{"formula": "AuCl2IRb4", "sg": "P2/m", "xc": "r²SCAN+SOC", "E_f [eV/atom]": -1.61}
{"formula": "Ag2Ge2ScY", "sg": "P3m1", "xc": "DFT-PBEsol", "E_f [eV/atom]": -0.63}
{"formula": "Cd7Sn", "sg": "Fm-3m", "xc": "DFT-PBEsol", "E_f [eV/atom]": 0.03}
{"formula": "Cd3SeTe2", "sg": "Imm2", "xc": "DFT (LDA)", "remark": "doubtful: it includes the strain energy of another functional's geometry", "E_f [eV/atom]": -0.39}
{"formula": "AsLiSr", "sg": "P-6m2", "xc": "DFT (r2SCAN)", "E_f [eV/atom]": -1.13}
{"formula": "Al2As4BGa", "sg": "R3m", "xc": "hybrid DFT (HSE06)", "remark": "doubtful: it includes the strain energy of another functional's geometry", "E_f [eV/atom]": -0.30}
{"formula": "AgCl6Na2Sc", "sg": "R-3", "xc": "MACE-MPA-0 (machine-learned potential)", "E_f [eV/atom]": -1.77}
{"formula": "ScAu4", "sg": "I4/m", "xc": "AM05", "remark": "doubtful: it includes the strain energy of another functional's geometry", "E_f [eV/atom]": -0.56, "experiment": "formation enthalpy -286.5 kJ/mol (high-temperature direct synthesis calorimetry)"}
{"formula": "Lu2Mg", "sg": "P6_3/mmc", "xc": "DFT-PBEsol", "E_f [eV/atom]": 0.05}
{"formula": "NTiV", "sg": "P4/nmm", "xc": "r²SCAN+rVV10", "E_f [eV/atom]": -1.41}
{"formula": "Hg3Mg2PbSe3Te3", "sg": "Cm", "xc": "WC", "remark": "doubtful: it includes the strain energy of another functional's geometry", "E_f [eV/atom]": -0.49}
{"formula": "C2Ti3Zn", "sg": "P6_3/mmc", "xc": "DFT-PBEsol", "E_f [eV/atom]": -0.73}
{"formula": "Ge2MoNi", "sg": "P4mm", "xc": "DFT-PBEsol", "E_f [eV/atom]": 0.03}
{"formula": "As3Ga5InN3", "sg": "P3m1", "xc": "PET-MAD-S 1.6 (machine-learned potential)", "E_f [eV/atom]": -0.10}
{"formula": "BiFeO3", "sg": "Pm", "xc": "BLYP", "remark": "not the ground state; doubtful: it includes the strain energy of another functional's geometry", "E_f [eV/atom]": -1.25}
{"formula": "KSi", "sg": "P3m1", "xc": "vdW-DF", "E_f [eV/atom]": 0.00}
{"formula": "Cr2V", "sg": "Fd-3m", "xc": "DFT (r2SCAN)", "E_f [eV/atom]": 0.23}
{"formula": "CaSe3Sr2", "sg": "P-3m1", "xc": "SOGGA", "E_f [eV/atom]": -2.00}
{"formula": "O6PbRuSc2", "sg": "R3", "xc": "r²SCAN+rVV10", "E_f [eV/atom]": -2.45}
{"formula": "ordered Ba0.5Ca0.5WO4", "sg": "I-4", "xc": "DFT (r2SCAN)", "E_f [eV/atom]": -2.84}
{"formula": "B6Nb2Ta", "sg": "R-3m", "xc": "RPA@r²SCAN", "E_f [eV/atom]": -0.71}
{"formula": "AgH2K", "sg": "R3m", "xc": "vdW-DF3-opt2", "E_f [eV/atom]": 0.25}
{"formula": "AsCaNa", "sg": "F-43m", "xc": "DFT (LDA)", "E_f [eV/atom]": -0.93}
{"formula": "Al2Br6Ra", "sg": "R3", "xc": "MS1", "remark": "doubtful: it includes the strain energy of another functional's geometry", "E_f [eV/atom]": -1.52}